Calculations on rhombohedral PbSi4C3Ge2 [R3m, #160] with r²SCAN+rVV10 yield a formation enthalpy of 0.12 eV/atom.

With revPBE, we obtain for tetragonal V2Se5 [I4/mmm, #139] (remark: doubtful: it includes the strain energy of another functional's geometry) a formation enthalpy of -0.18 eV/atom.

With PBE, we obtain for tetragonal Y3Mn6Al2 [I-42m, #121] a formation enthalpy of -0.07 eV/atom.

Calculations on tetragonal CaPbZr2O6 [P4/mmm, #123] with PBE (remark: doubtful: it includes the strain energy of another functional's geometry) yield a formation enthalpy of -2.77 eV/atom.

With PBEsol, we obtain for trigonal Ti4Sn2CN [P-3m1, #164] a formation enthalpy of -1.04 eV/atom.

With PBEsol, we obtain for rhombohedral ruthenium aluminide [R-3m, #166] a formation enthalpy of -0.34 eV/atom. Measurements on RuAl (Pm-3m) find a formation enthalpy of -124 kJ/mol (give or take 0.017, by direct synthesis calorimetry).

Calculations on tetragonal CsKCdSe2 [P-4m2, #115] with vdW-DF-C09 yield a formation enthalpy of -0.76 eV/atom.

With r2SCAN, we obtain for cubic Pd2LiBi [Pm-3m, #221] (remark: doubtful: it includes the strain energy of another functional's geometry) a formation enthalpy of -0.32 eV/atom.

With PET-OMat-S (machine-learned potential), we obtain for tetragonal PtCuAl [I4mm, #107] a formation enthalpy of -0.58 eV/atom.

Calculations on triclinic NaH2P3O9 [P-1, #2] with LAK (remark: doubtful: it includes the strain energy of another functional's geometry) yield a formation enthalpy of -2.07 eV/atom.

Calculations on HfNbTe4 [P2/m] with r2SCAN (remark: doubtful: it includes the strain energy of another functional's geometry) yield a formation enthalpy of -0.70 eV/atom.

With MACE-MPA-0 (machine-learned potential), we obtain for tetragonal tin monoxide (remark: doubtful: it includes the strain energy of another functional's geometry) a formation enthalpy of -1.41 eV/atom. In the lab, SnO (P4/nmm) shows a formation enthalpy of -280.7 kJ/mol (298 K).

Calculations on InB5N5P [P3m1] with r²SCAN+rVV10 yield a formation enthalpy of -0.23 eV/atom.

Calculations on trigonal In2GaP2As [P3m1, #156] with r2SCAN yield a formation enthalpy of -0.37 eV/atom.

With PBEsol, we obtain for trigonal Cd7ZnSe8 [P3m1, #156] a formation enthalpy of -0.56 eV/atom.

Calculations on Na2Sr6BiSbO12 [R-3] with WC (remark: doubtful: it includes the strain energy of another functional's geometry) yield a formation enthalpy of -2.30 eV/atom.

Calculations on D024 HfPt3 [P63/mmc, #194] with PET-OMat-S (machine-learned potential) yield a formation enthalpy of -1.09 eV/atom. Experimentally, it has a formation enthalpy of -513 kJ/mol (298 K).

With RPBE, we obtain for rhombohedral Pb7S4Se3 [R3m, #160] a formation enthalpy of -0.51 eV/atom.

With PET-MAD-S 1.6 (machine-learned potential), we obtain for LiAlTaP3 [Ama2] a formation enthalpy of -0.44 eV/atom.

Calculations on rhombohedral Sn5Se2Te3 [R-3m, #166] with PET-MAD-S 1.6 (machine-learned potential) yield a formation enthalpy of -0.33 eV/atom.

Calculations on Sr3MnO5 [I4/mcm] with PBE+U yield a formation enthalpy of -2.68 eV/atom.

Calculations on hexagonal TaZrN2 [P-6, #174] with PET-MAD-S 1.6 (machine-learned potential) yield a formation enthalpy of -1.50 eV/atom.

With PBE+U, we obtain for monoclinic LuFe4B3O10 [Cm, #8] a formation enthalpy of -2.45 eV/atom.

Calculations on rhombohedral BAl3AsSb3 [R3m, #160] with r²SCAN+D3(BJ) (remark: doubtful: it includes the strain energy of another functional's geometry) yield a formation enthalpy of -0.03 eV/atom.

With PET-OMat-S (machine-learned potential), we obtain for trigonal Ga2Al2N3Sb [P3m1, #156] a formation enthalpy of -0.68 eV/atom.

With rev-vdW-DF2, we obtain for tetragonal lithium indium telluride [P-4m2, #115] a formation enthalpy of -0.59 eV/atom.

Calculations on trigonal VPtSSe3 [P3m1, #156] with MACE-MPA-0 (machine-learned potential) (remark: doubtful: it includes the strain energy of another functional's geometry) yield a formation enthalpy of -0.51 eV/atom.

Calculations on cubic palladium diselenide (started as pyrite) with rVV10 yield a formation enthalpy of -0.24 eV/atom.

With WC, we obtain for tetragonal HfSi2N3 [I4/mmm, #139] (remark: doubtful: it includes the strain energy of another functional's geometry) a formation enthalpy of -0.32 eV/atom.

Calculations on cubic AlGa3Sb4 [P-43m, #215] with PBEsol yield a formation enthalpy of -0.12 eV/atom.

Calculations on tetragonal BaSrTiSnO6 [I-4, #82] with PBE (remark: doubtful: it includes the strain energy of another functional's geometry) yield a formation enthalpy of -2.58 eV/atom.

Calculations on trigonal B2AlN3 [P3m1, #156] with LDA yield a formation enthalpy of -1.30 eV/atom.